Computed values

| Compound | Symmetry | Case | Functional | Remark | Result | experiment |
|---|---|---|---|---|---|---|
| orthorhombic Zr6Co5Ru | Cmmm | - | r²SCAN + spin-orbit coupling | - | anisotropy constant K 0.014 MJ/m³; magnetocrystalline energy 0.0035 meV per magnetic atom | - |
| tetragonal ordered Mg0.75Cd0.125Zn0.125O | P4/mmm | - | r²SCAN + spin-orbit coupling | - | Seebeck tensor component Saa at 900 K without doping -113 uV/K; undoped c-axis Seebeck coefficient at 900 K -1249 uV/K | - |
| PdS2O6F2 | P-3 | at 300 K | r²SCAN+rVV10 | - | phonon thermal conductivity along the a axis 2.4 W/m-K; phonon thermal conductivity along b 2.4 W/m-K; lattice thermal conductivity along [001] 0.88 W/m-K | - |
| tetragonal TiNiPt2 | P4/mmm | - | r2SCAN meta-GGA | - | electric field gradient (EFG) Vzz at platinum nuclei 11.6 ×10²¹ V/m²; (Vxx − Vyy)/Vzz at the Pt site 0.79 | - |
| CaGeO3 wollastonite | P-1 | La on Ca's site, site 2i at 0.26 0.43 0.71, in the growth that favours it most | r²SCAN with HSE06 band edges | - | ΔHf (EF = E_VBM + Eg/2) -0.51 eV | - |
| PuNCl | R-3m | - | r²SCAN+rVV10 | - | cohesive energy per atom 5.24 eV atom⁻¹; crystal density 8.24 g/cm3 | - |
| rhombohedral Bi3InO6 | R-3 | In interstitial (In_i), in the growth that favours it most | r²SCAN with HSE06 band edges | further charges may be stable | defect formation energy at the valence band maximum (q = +2) -0.29 eV | - |
| fluorite thorium dioxide | - | - | GW (G0W0@r²SCAN) | - | calculated Eg (direct) 6.62 eV; calculated band gap with SOC 6.52 eV; calculated smallest same-k valence-to-conduction gap with SOC 6.61 eV | band gap 5.4 eV (fluorite (cubic), single crystal, spectroscopic ellipsometry) |